First-principles data

* rock-salt ScSe (Fm-3m): Meep, on r2SCAN wire grid polarizer contrast ratio at 365 nm 5.2 dB, transmission of the wire grid at 365 nm 82 %
* antiperovskite InEr3N: DFT (r2SCAN) polarization-dependent reflectance difference (555 nm) 0 points
* CdGeAsP (I212121): AMSET without the carriers' screening of phonons (r2SCAN's bands fitted to HSE06's, with spin-orbit coupling) relative contribution of polar optical phonons to electron scattering in the pure crystal at 300 K 94 %, thermoelectric power factor (PF) anisotropy ratio, best/worst axis, with electron doping optimised for the best axis (AMSET, T = 300 K) 1.1, maximum n-type power factor along the best axis at 300 K (AMSET) 9.3 μW/(cm K²), electrical conductivity at an electron concentration of 10¹⁹ cm⁻³ and 300 K (AMSET) 1567 S/cm, μn from AMSET at 300 K and 10¹⁹ electrons/cm³ 978 cm2/V·s
* Li5NbO5 (C2/m), (11-1) surface: DFT (r2SCAN) ionization potential (IP) 5.7 eV
* SbAsTe3 (C2/m, No. 12): r2SCAN+rVV10 calculated minimum direct band gap 0.43 eV
* CIPS (InCuP2S6) (Cc, No. 9): r2SCAN+rVV10 largest principal value of the r2SCAN BTE lattice thermal conductivity tensor at 300 K 3.80 W m⁻¹ K⁻¹
* CuBS2 (I-42d): hybrid DFT (HSE06) calculated minimum direct band gap 2.74 eV, density 4.06 g/cc, E_hull (compound itself excluded from the hull) -47 meV/atom; vs observed: optical gap = 3.61 eV (at an unstated temperature, by diffuse reflectance, on a powder)
* AlHf3C (Pm-3m, No. 221): DFT (r2SCAN) density 10.85 g/cc, E_hull (compound itself excluded from the hull) 140 meV/atom, E_coh 6.60 eV atom⁻¹, DOS at EF 0.45 per eV per atom